{"formula": "Nb4Li2O11", "sg": "#12", "xc": "HSE06 hybrid DFT", "computed band gap [eV]": 4.12}
{"formula": "CoAuO2", "sg": "R-3m", "xc": "HSE06 hybrid DFT", "computed least direct gap [eV]": 2.36, "computed band gap with spin-orbit coupling [eV]": 1.24, "computed least direct gap with spin-orbit coupling [eV]": 2.23}
{"formula": "MoCoBa2O6", "sg": "#225", "xc": "HSE06 hybrid DFT", "sizes of the largest moments within atomic spheres (Co) [μB]": 2.66, "measured": "ordered moment = 2 μB (for Co, 4 K, neutron diffraction)"}
{"formula": "MnPd3", "sg": "Fm-3m", "xc": "r2SCAN meta-GGA", "absorption of a small sphere in water (400 to 700 nm) [μm²/μm³]": 14, "absorption of a small sphere in water (700 to 1350 nm) [μm²/μm³]": 4.3}